Computed values

Q: What does r2SCAN give for a (1 0 0)-oriented LiCaP surface [Pnma]?
A: The specific surface energy is 0.95 J m⁻².

Task: estimate the r2SCAN result for BaAgP [P63/mmc].
Answer: cell volume per atom 26.1 Å³/atom
In the lab, it shows a volume of 25.76 Å³/atom (diffraction).

Task: estimate the HSE06 result for defect chalcopyrite ZnGa2S4 [I-4].
Answer: lattice contribution to the a-axis thermal conductivity at 300 K (HSE06 + BTE) 13.77 W/(m·K), BTE-calculated LTC along the b axis at 300 K using HSE06 13.77 W/(m·K), lattice thermal conductivity along the c axis at 300 K (BTE, HSE06) 18.91 W/(m·K), HSE06 BTE mean free path Λ50 at 50% thermal conductivity accumulation at 300 K 178.3 nm, directionally averaged lattice thermal conductivity κL of the isotopically pure crystal at 300 K from the HSE06 phonon BTE 16.00 W/(m·K) and proportion of heat-carrying phonon scattering due to 4-phonon interactions at 300 K (Peierls-Boltzmann equation, HSE06 hybrid functional) 8.0 %

Q: What does HSE06+D3 give for LiGe3SbTe5 [R3m]?
A: The cell volume per atom is 25.6 Å³/atom.

Q: What does Meep, on r2SCAN give for Ho2W2C3 [C2/m]?
A: The contrast for dense lines and spaces on the mask is 96.5 % and the two-pitch best-focus delta of the mask is 5.7 nm.

Q: What does r2SCAN give for CaPtF6 [R-3]?
A: The cell volume per atom is 14.6 Å³/atom.
In experiments on it, the volume is 14.64 Å³/atom (diffraction).

Q: What does r2SCAN+rVV10, with independent particles give for PbSi3Te4 [Pm-3m]?
A: The Im(ñ) of the film at 248 nm is 1.78 and the n (film, λ = 248 nm) is 0.53.

Q: What does r2SCAN+rVV10, harmonic give for Bi3Se4 [R-3m]?
A: The r2SCAN minimum phonon frequency ω_min over cell-doubling modes (< 0 if imaginary) is 16 cm-1, the highest optical phonon frequency at the Gamma point calculated with r2SCAN without LO/TO splitting is 159 cm-1, the lowest optical phonon frequency ω_opt(Γ) in r2SCAN (< 0 if imaginary) is 32 cm-1, the average phonon frequency (r2SCAN) is 91 cm-1, the r2SCAN zero-point vibrational energy is 16.9 meV/atom and the upper bound over lower bound of the lowest forbidden phonon frequency range (DFT-r2SCAN, 1 if there is none) is 1.

Task: estimate the r2SCAN result for CaRh2 [Fd-3m].
Answer: cell volume per atom 17.6 Å³/atom

Task: estimate the perturbation theory (r2SCAN) result for Bi2OSe2 [C2/m] (temperature: 600, bands: hse06, carriers: electrons, doping: 19).
Answer: ε∞ (AMSET input) 10.0

Q: What does r2SCAN give for Y6Ga2Al [Immm]?
A: The density is 4.74 g cm⁻³, the formation energy ΔEcp relative to the most competing phases is -6 meV/atom, the cohesion energy is 4.26 eV/atom and the total density of states (TDOS) at EF is 0.43 per eV per atom.

Q: What does Boltzmann equation in r2SCAN give for clinopyroxene MgGeO3?
A: The relative coherence contribution to the lattice thermal conductivity at 300 K (BTE, r2SCAN) is 4.00 %, the κL,max/κL,min at 300 K (r2SCAN, BTE) is 1.83, the 300 K lattice thermal conductivity (LTC) in the lowest-κ direction from r2SCAN Boltzmann transport calculations is 9.86 W/(m·K), the mean fractional phonon linewidth at T = 300 K from r²SCAN Boltzmann transport calculations is 1.10 % and the direction-averaged lattice contribution to the thermal conductivity at 300 K from Boltzmann transport theory at the r2SCAN level is 12.72 W/(m·K).

Q: What does r2SCAN give for hübnerite (MnWO4)?
A: The G-modulus is 56 GPa and the Young's modulus is 149 GPa.

Task: estimate the r2SCAN result for CaIr2O6 [P-31m].
Answer: density 7.46 g cm⁻³, formation energy ΔEcp relative to the most competing phases 15 meV/atom and cohesion energy 5.11 eV/atom

Task: estimate the r2SCAN+U result for ZrVO4 [C2/c].
Answer: cell volume per atom 10.4 Å³/atom

Task: estimate the r2SCAN+rVV10 result for scheelite ZrGeO4.
Answer: G-modulus 100 GPa and Young's modulus 262 GPa

Task: estimate the r2SCAN result for a (1 3 1)-oriented Hf3SiN surface [Cmcm].
Answer: work function 3.76 eV

Q: What does r2SCAN+DMFT at 600 K with a fixed double counting, paramagnetic, with an assumed rate for phonons give for YMn6Sn6 [P6/mmm]?
A: The DMFT resistivity at 600 K is 221 μΩ·cm.

Q: What does r2SCAN give for B2 AuCd [Pm-3m]?
A: The K0 is 107 GPa.

Q: What does Boltzmann equation in r2SCAN+U, with Sn's mass set to 40 give for TiSn2O4 [P42/mbc] (temperature: 300, mass of: Sn, mass: 40.0)?
A: The average lattice thermal conductivity at 300 K (BTE, r2SCAN+U) with the atomic mass of one element changed is 5.40 W/(m·K), the κL along the highest-κL direction with one element's mass modified (BTE, r²SCAN+U, 300 K) is 8.30 W/(m·K), the smallest principal value of the lattice thermal conductivity tensor at 300 K from the Boltzmann transport equation with r²SCAN+U and a modified mass for one element is 3.95 W/(m·K), the lattice thermal conductivity anisotropy ratio κ_max/κ_min at 300 K (BTE, r2SCAN+U, one element's mass changed) is 2.10, the average isotopically pure lattice thermal conductivity at 300 K (BTE, r2SCAN+U, atomic mass of one element modified) is 5.45 W/(m·K) and the average frequency-normalised phonon broadening at 300 K from Boltzmann transport in r2SCAN+U with a modified mass for one element is 4.23 %.

Task: estimate the HSE06 result for Ag2ZrTe3 [C2/m].
Answer: lattice thermal conductivity along the most conductive direction at 300 K from the Boltzmann transport equation with HSE06 1.14 W/(m·K) and relative increase in HSE06 κph at T = 300 K with all elements monoisotopic 0.3 %

Q: What does HSEsol give for ordered HgSe0.25S0.75 [Pmn21]?
A: The calculated minimum direct band gap is 0.23 eV, the calculated band gap with SOC is 0.21 eV, the density is 7.85 g cm⁻³ and the formation energy ΔEcp relative to the most competing phases is 4 meV/atom.

Task: estimate the r2SCAN result for MnCoSi4 [I4/m].
Answer: G-modulus 96 GPa and Young's modulus 234 GPa

Q: What does HSE06 give for Nd2S3 [Pnma]?
A: The lattice thermal conductivity along the most conductive direction at 300 K from the Boltzmann transport equation with HSE06 is 4.08 W/(m·K).